Computed values

| compound | symmetry | case | theory | remark | theoretical energy gap [eV] | measured |
|---|---|---|---|---|---|---|
| K₅HCl₄ | R3̄m | - | HLE17 | - | 5.0 | - |
| Sr₂N (strontium subnitride) | R3̄m | - | LDA | - | 0.0 | - |
| SiSn | Cm | -1.5% biaxial strain in the (001) plane, other dimensions held | r2SCAN | - | 0.0 | - |
| Bi₂Se₂Te | Pm | - | HISS+SOC | doubtful: the gap is so narrow that the bands may be crossed or inverted | 0.1 | Bi2Se2Te (alloy, R-3m): band gap 0.25 eV (ARPES at 10-80 K) |
| InSiTe3 | P-31m | - | rev-vdW-DF2 | - | 0.2 | - |
| Rh₂NpGe₂ | I4/mmm | +0.5% biaxial strain in the (110) plane | HSE06 | - | 0.0 | - |
| LiNbIrAl | P4222 | - | HSE06 | - | 0.0 | - |
| ScCsSe₂ | C2/c | - | DD-r²SCANH | - | 3.9 | - |